First-principles data

Crystal, Symmetry, Case, Functional, Remark, Result, lab value
BaSrRu2O6, P4/mmm, -, GGA-PBE, -, total magnetic moment per atom 0.38 μ_B/atom, -
ordered PbSe0.5Te0.5, R-3m, -, optB88-vdW, -, computed minimum direct band gap 0.629 eV, "PbSe0.5Te0.5 (alloy, Fm-3m): band gap = 0.3 eV (300 K, optical gap)"
C, -, two-dimensional (2D) nanosheet, r²SCAN, -, mean 2D Young's modulus 359.3 N/m, -
AuF2, -, sheet, r²SCAN, -, D(E) averaged from about 0.4 eV below to about 0.4 eV above EF 0.458 states/eV per atom, -
Co2 W1, I4/mmm, -, GGA-PBEsol, -, D(E) averaged from about 0.2 eV below to about 0.2 eV above EF 1.296 states/eV per atom; Fermi-surface average of vF 2.723 10⁵ m/s; electron spin polarization in an energy window around EF -38.99 %; largest on-site spin moment 1.076 μB, -
Mg1 O6 Zn5, Cm, "+2.4% uniaxial strain along [100], other dimensions held", GGA-PBE, -, computed bandgap energy 1.04 eV, -
YMnO3, P63/mmc, on the lattice of ScMnO3, GGA-PBEsol, -, total magnetic moment per atom 0.75 μ_B/atom, "YMnO3 (hexagonal, P63cm): saturation moment per atom = 0.04 μB (in a saturating field, average per Mn over oxygen-deficient strained film on Al2O3 with coexisting ferromagnetic and antiferromagnetic regions, SQUID magnetometry)"
Mo1 Si2, Fm-3m, -, WC, -, D(E) averaged from about 0.2 eV below to about 0.2 eV above EF 0.813 states/eV per atom; Fermi-surface average of vF 4.448 10⁵ m/s; energy difference ΔE with respect to the P6222 phase 856.1 meV per atom, -
Br1 Cl1 N2 Ti2, -, two-dimensional (2D) nanosheet, GGA-PBE, -, mean 2D Young's modulus 116.5 N/m, -
Ba1 Se1, P6_3/mmc, "at 0.5 GPa, started as P63/mmc", HSEsol, -, computed bandgap energy 2.39 eV, "Ba1 Se1 (NaCl type, Fm-3m) at ambient pressure: band gap = 3.42 eV (single crystal, 2 K, indirect, X conduction band to Gamma valence band)"
TaWTi, P3m1, -, GGA-PBE, -, formation energy per atom 0.30 eV per atom, -
ordered Cd0.5Zn0.5Cl2, -, "two-dimensional (2D) nanosheet, +2% biaxial strain in its plane", GGA-PBE, without LO-TO splitting, maximum zone-center phonon frequency (no LO-TO splitting) 234 cm⁻¹, -